Computed values

formula & space group & case & lab value & method & remark & result \\
\hline
TaNbVO6 & #8 & spins up-up-down & - & SOGGA & - & highest spin moment of any atom 2.401 Bohr magnetons; energy relative to the ferromagnetically initialized solution 5.193 meV per V atom \\
CoOF & #92 & spins 90° spiral & - & DFT-PBEsol & - & highest spin moment of any atom 1.670 Bohr magnetons; energy relative to the state initialized with parallel spins -39.51 meV per Co atom \\
NiO & #166 & +1.5% uniaxial strain along [1-100] & unstrained NiO (NaCl type, rhombohedrally distorted, R-3m): ordered moment 1.8 μB (for Ni) & DFT-PBEsol & - & highest spin moment of any atom 1.291 Bohr magnetons; E_strain 1.023 meV per atom; axial stress under uniaxial loading (tensile positive) 2.592 GPa \\
Li2MoF6 & P312 & -1.5% biaxial strain in the (0001) plane, other dimensions held & - & hybrid DFT (HSE06) & - & highest spin moment of any atom 1.724 Bohr magnetons \\
Cr2OSBr2 & Pmmn & at 1 GPa & - & hybrid DFT (HSE06) & - & highest spin moment of any atom 3.055 Bohr magnetons \\
HgMn6Te7 & #119 & - & - & LAK & - & highest spin moment of any atom 4.487 Bohr magnetons \\
Pr2Fe2O3Se2 & I4/mmm & -3% biaxial strain in the (001) plane & - & HISS & - & highest spin moment of any atom 3.245 Bohr magnetons \\
Ca3CoO & #221 & spins parallel & - & DFT (r2SCAN) & - & highest spin moment of any atom 1.825 Bohr magnetons \\
CuPtF6 & #2 & - & - & DFT (r2SCAN) & - & highest spin moment of any atom 0.782 Bohr magnetons \\
CsMnBr3 & #194 & +1% biaxial strain in the (0001) plane & unstrained CsMnBr3 (P63/mmc): ordered moment 3.3 μB (for Mn, neutron diffraction) & PBEsol+U & not the ground state & highest spin moment of any atom 4.641 Bohr magnetons; E_strain 0.653 meV per atom; mean in-plane stress (negative in compression) 0.314 GPa \\
K2UBr6 & #225 & - & - & TM & - & highest spin moment of any atom 2.111 Bohr magnetons \\
Hf2WTiO8 & #21 & - & - & hybrid DFT (HSE06) & - & highest spin moment of any atom 1.424 Bohr magnetons \\